HSE06@PBE run on LaBiAl2O6 (Imm2, No. 44) finished: computed band gap = 4.40 eV
PET-OMat-S (machine-learned potential) run on TiCrAlC (P6_3mc, No. 186) finished: formation energy = -0.48 eV per atom
PBE+U run on cuprite copper(I) oxide (remark: without LO-TO splitting) finished: highest zone-center phonon = 589 cm⁻¹; vs observed: highest zone-centre phonon = 605 cm⁻¹ (cuprite, single crystal, infrared reflectance with Kramers-Kronig transformation)
DFT-LDA run on ScAlN2 (C2/m, No. 12), (010) biaxial strain, ε = -0.8% finished: volume = 9.5 Å³ per atom
DFT (PBE) run on silver(I) fluoride (Fm-3m, No. 225), using the NaF cell parameters (remark: doubtful) finished: density of states within about 0.2 eV of the Fermi level = 0.245 states/eV per atom
DFT (PBEsol) run on HfZr2TiO8 (Pm) finished: hole mass (harmonic mean over directions) = 2.765 m_e
DFT (PBEsol) run on CdMnS2 (R-3m), on the lattice of CdMnSe2 finished: largest spin moment on one atom = 4.420 μB
r2SCAN meta-GGA run on PZT 50/50 (Fm-3m, No. 225) (remark: doubtful) finished: electron effective mass = 0.78 electron masses